DFT results

Pb₂HgMgP₄ [I4̄]; hybrid DFT (HSE06); volume 26.5 Å³/atom
Nb₅TaAs₂P₄ [Imm2], -2% biaxial strain in the (001) plane; DFT (r2SCAN); volume 16.1 Å³/atom
MoVN₂ [P312]; DFT-PBEsol; min. optical phonon freq. at Γ (imag. as negative) 183.6 cm⁻¹; ab-plane electron-phonon resistivity at 300 K 21.10 μΩ cm; phonon-limited resistivity along the c axis at 300 K 26.53 μΩ cm; electron-phonon coupling strength λ 0.834; mean free path l_e of conduction electrons at 300 K 3.519 nm
Mn2CoGe [F-43m], +1.5% uniaxial strain along [001]; DFT-PBEsol (remark: doubtful); net spin moment 0.75 μB per atom; vs lab value: unstrained Mn2CoGe (F-43m): saturation moment per atom 0.7475 μB (polycrystal, 5 K, SQUID)